PBEsol predicts that InAg3O2 (Cmme) has a cell volume per atom of 18 Å³/atom.

PBEsol predicts that AgCuIn (Cm) (+2% biaxial strain in the (001) plane) has a cell volume per atom of 16 Å³/atom.

PBE predicts that ordered Sn0.5Si0.5O2 (No. 164) has a cell volume per atom of 22 Å³/atom.

PBE predicts that Heusler TiZr2Al (remark: not the ground state) has a cell volume per atom of 20 Å³/atom.

PET-OMAD-S (machine-learned potential) predicts that La5Pb3 (No. 193) (remark: doubtful: it relaxed to a cell whose proportions differ from the given one's by over 8%) has a cell volume per atom of 33 Å³/atom.

PBE predicts that BeTe2 (No. 205) has a cell volume per atom of 23 Å³/atom.

SCAN gives YAl3InN5 (Imm2) a cell volume per atom of 10 Å³/atom.

PET-OMat-S+D3(BJ) (machine-learned potential) predicts that In2PAs (F-43m) (-1.6% biaxial strain in the (001) plane) has a cell volume per atom of 27 Å³/atom.

SevenNet-0 (machine-learned potential) gives Sn2Pb2Se3Te (No. 123) a cell volume per atom of 30 Å³/atom.

PBEsol gives Ru5Co4Ni (No. 123) a cell volume per atom of 12 Å³/atom.

rev-vdW-DF2 gives SiZrN2 (No. 123) a cell volume per atom of 11 Å³/atom.

GFN1-xTB (tight binding) predicts that InAlP2 (R3m) (+1.2% uniaxial strain along [11-20]) has a cell volume per atom of 24 Å³/atom.

PBEsol predicts that Cr3Fe3Ni2C2 (No. 115) (-0.8% uniaxial deformation along [110]) (remark: doubtful) has a cell volume per atom of 10 Å³/atom.

PW91 predicts that TiC2O6 (No. 21) has a cell volume per atom of 12 Å³/atom.

PBEsol predicts that Pb2SSe (R-3m) (at 0.5 GPa) has a cell volume per atom of 27 Å³/atom.

LDA predicts that Pt (platinum) has a cell volume per atom of 15 Å³/atom. In experiments on it, the volume is 15.09 Å³/atom (diffraction).

PET-OMAD-S+D3(BJ) (machine-learned potential) predicts that SnC7 (No. 215) has a cell volume per atom of 8 Å³/atom.

PET-OMat-S (machine-learned potential) gives In2Ge2O7 (indium germanate) (No. 227) ((001) plane strained biaxially by +2%) a cell volume per atom of 11 Å³/atom. As measured, unstrained In2Ge2O7 (C2/m) has a volume of 12.54 Å³/atom (diffraction).

PBEsol gives Hf4CN3 (No. 166) (+3% uniaxial deformation along [0001]) a cell volume per atom of 12 Å³/atom.

MACE-MPA-0 (machine-learned potential) predicts that corundum-type Mg4Ta2O9 (No. 165) has a cell volume per atom of 11 Å³/atom. As measured, it has a volume of 10.82 Å³/atom (diffraction).

PET-OMat-S+D3(BJ) (machine-learned potential) gives rock salt yttrium nitride (+1.6% uniaxial deformation along [110]) a cell volume per atom of 15 Å³/atom. Measurements on unstrained YN (Fm-3m) find a volume of 14.50 Å³/atom (diffraction).

GFN1-xTB (tight binding) gives ordered Sn0.25Si0.75C (No. 38) a cell volume per atom of 12 Å³/atom.

PBEsol+SOC predicts that SnO2 (Fd-3m) has a cell volume per atom of 29 Å³/atom. As measured, SnO2 (P42/mnm) has a volume of 11.91 Å³/atom (diffraction).

LDA gives ordered Cd0.5Zn0.5 (No. 187) a cell volume per atom of 17 Å³/atom.